First-principles data

Crystal & Space group & Functional & Result & experimental value \\
\hline
α-Al$_2$S$_4$Zn & - & DFT (r2SCAN) & volume per atom 17.9 Å³ per atom & volume 17.88 Å³/atom (diffraction) \\
Pt2ZnIn2 & P-3m1 & DFT (r2SCAN) & magnetic moment 0.00 μB per atom & - \\